Simulation summary

DFT-LDA run on orthorhombic Sn₃GeO₈ in Immm, neutral vacancy on the O sublattice (V_O) (site 3 of 3), 24-atom cell, from the pure elements finished: formation enthalpy = 4.33 eV
DFT-LDA run on rhombohedral ZrSiC₂ in R3m finished: directionally averaged hole effective mass (harmonic mean) = 0.791 mₑ
r²SCAN run on rhombohedral HgSnCO in R3m, neutral vacancy on the Hg sublattice (V_Hg), 64-atom cell finished: mean outward relaxation of the nearest neighbours around the defect = 0.221 Å, displacement d_max of the most displaced host atom = 0.252 Å
DFT-LDA run on 3R-MoS2 in R3m, sheet, 1 layer finished: VBM depth below vacuum = 6.17 eV [experiment: MoS2 (2H monolayer, P63/mmc): ionisation energy = 6.02 eV (monolayer, UPS)]
r²SCANh run on monoclinic LiCuAl₁₀O₁₆ in P2/m, neutral interstitial F atom (Fᵢ), 28-atom cell (remark: doubtful: the run may have ended in a false, metastable or unconverged electronic or spin state) finished: calculated widest gap in the density of states around EF = 3.749 eV, calculated gap between the highest occupied and lowest unoccupied levels = 0.000 eV, cell spin magnetic moment = 0.003 μB, largest on-site spin moment = 0.054 μB
r²SCAN run on wurtzite GaAs in P63mc, (10-10) surface, 10.5 Å film finished: VBM depth below vacuum = 5.13 eV [experiment: GaAs (phase not stated): ionisation energy = 5.47 eV (photothreshold)]
r²SCAN run on monoclinic HfZrNbS₆ in Cm (remark: doubtful) finished: mean density of states in a window of roughly ±0.4 eV centred on EF = 0.306 states/eV per atom
DFT-LDA run on Al2O3 in Pbcn, (100) surface, 7.1 Å film (remark: doubtful: it includes the strain energy of another functional's geometry) finished: surface formation energy = 1.56 J m-2 [experiment: Al2O3 (phase not stated): mean surface energy = 0.905 J/m² (face)]
PET-MAD-S 1.6 (machine-learned potential) run on Zr2N in P42/mnm finished: volume per atom = 16.2 Å³/atom
GGA-PBEsol run on wurtzite cadmium monoxide(112̄0), 7.3 Å film finished: conduction band minimum below the vacuum level = 5.27 eV
HSE run on InGaAlAs3 in P3m1, (11-20) surface, 8.3 Å film finished: conduction band minimum below the vacuum level = 3.71 eV
r²SCAN run on orthorhombic iron monoboride (FeB) in Cmcm, (001)-oriented surface, 10.3 Å film (remark: doubtful: it includes the strain energy of another functional's geometry) finished: surface formation energy = 3.15 J m-2